First-principles data

We ran r2SCAN+U and HSE06 on BaMnSi$_{3}$O$_{9}$ (P$\bar{6}$c2, no. 188) (remark: signs depend on the cell's orientation) and found that its piezoelectric charge constant (d$_{22}$) is -0.3 pC/N.

We ran r2SCAN and r2SCAN+rVV10 on Sn(NH$_{2}$)$_{2}$F$_{2}$ (C2/m, no. 12) and found that its clamped-ion dielectric permittivity ε(∞) is 2.76, its phonon contribution to the static permittivity is 3.37, its refractive index (RI) is 1.66, its n$_{max}$ − n$_{min}$ is 0.178, its normal-incidence reflectivity from ε$_{∞}$ is 0.062 and its electronic polarizability is 7.30 Å³ per formula unit.

When ReTeS (F$\bar{4}$3m, no. 216) is calculated with r²SCAN, the V/N is 21.7 Å³ per atom. As measured, it has a volume of 21.11 Å³/atom (296 K, diffraction).

When holes in NbO2F (Ima2) is calculated with HSE06 with spin–orbit coupling, the Seebeck coefficient (1e+18 cm⁻³ doping, 900 K) is 839 μV K⁻¹, the Seebeck coefficient (1e+19 cm⁻³ doping, 900 K) is 640 μV K⁻¹, the Seebeck coefficient (1e+20 cm⁻³ doping, 900 K) is 442 μV K⁻¹ and the Seebeck coefficient (1e+21 cm⁻³ doping, 900 K) is 245 μV K⁻¹.

When AlAsS$_{4}$ (I222, no. 23) is calculated with r²SCAN (remark: signs depend on the cell's orientation), the SHG coefficient d$_{14}$ is 10.5 pm/V.

When holes in AgMg$_{2}$InSe$_{4}$ (Cm, no. 8) is calculated with HSE06 with spin–orbit coupling, the Seebeck coefficient (1e+18 cm⁻³ doping, 300 K) is 573 μV K⁻¹, the Seebeck coefficient (1e+19 cm⁻³ doping, 300 K) is 375 μV K⁻¹, the Seebeck coefficient (1e+20 cm⁻³ doping, 300 K) is 182 μV K⁻¹ and the Seebeck coefficient (1e+21 cm⁻³ doping, 300 K) is 39 μV K⁻¹.

When electron carriers in Ca$_{3}$InAs$_{2}$N (Immm, no. 71) is calculated with r2SCAN with spin–orbit coupling (remark: The undoped crystal's own electrons and holes change the coefficient by 10 μV/K or more up to 10¹⁸ per cm³ at 300 K, up to 10¹⁹ at 600 K and up to 10²⁰ at 900 K, and the second set's often at heavier doping and lower temperature too. Those values hang on the gap, and on giving electrons and holes the same relaxation time. r2SCAN usually makes a gap too narrow. HSE06 gives these bands a gap of 0.02 eV), the Seebeck coefficient (1e+18 cm⁻³ doping, 900 K) is -98 μV K⁻¹, the Seebeck coefficient (1e+19 cm⁻³ doping, 900 K) is -112 μV K⁻¹ and the Seebeck coefficient (1e+20 cm⁻³ doping, 900 K) is -145 μV K⁻¹.

We ran r²SCAN on gallium tantalate (C2/m, no. 12) and found that its average Ga vibrational frequency ω$_{av}$ is 236 1/cm, its average Ta vibrational frequency ω$_{av}$ is 197 1/cm and its average O vibrational frequency ω$_{av}$ is 469 1/cm.

We ran r²SCAN on the O 1s XPS peak of barium tetratitanate (Pmmn, no. 59) (reference: IrO2, in space group 136) and found that its VBM-referenced binding energy (BE) is 527.61 eV, its core-level shift (CLS) is -2.39 eV, its initial-state BE shift is -3.54 eV and its core-hole screening contribution to the binding energy shift is 1.16 eV.

When La$_{2}$MoSiO$_{8}$ (P2$_{1}$/c, no. 14) (for T = 300 K) is calculated with r²SCAN, the lattice heat conductivity is 1.6 W/m-K, the lattice thermal conductivity κ$_{pure}$ of isotopically pure material is 1.6 W/m-K, the lattice contribution to the thermal conductivity with 100 nm grains is 1.5 W/m-K, the lattice heat diffusivity is 0.72 mm²/s, the heat capacity at constant volume (C$_{v}$) is 2.28 MJ/(m³ K) and the specific-heat-weighted anharmonic phonon linewidth in percent of frequency is 2.8.

We ran HSE on BaAu2F8 (I-4) and found that its clamped-ion dielectric permittivity ε(∞) is 2.47, its refractive index (RI) is 1.57, its n$_{max}$ − n$_{min}$ is 0.097, its normal-incidence reflectivity from ε$_{∞}$ is 0.049 and its electronic polarizability is 14.1 Å³ per formula unit.

We ran r²SCAN on ReGaSi (P4/nmm) and found that its strongest infrared line wavenumber is 280 1/cm, its I$_{IR}$ of the strongest band is 1644 km/mol, its IR intensity summed over all modes is 3015 km/mol and its max. polar LO freq. is 482 1/cm.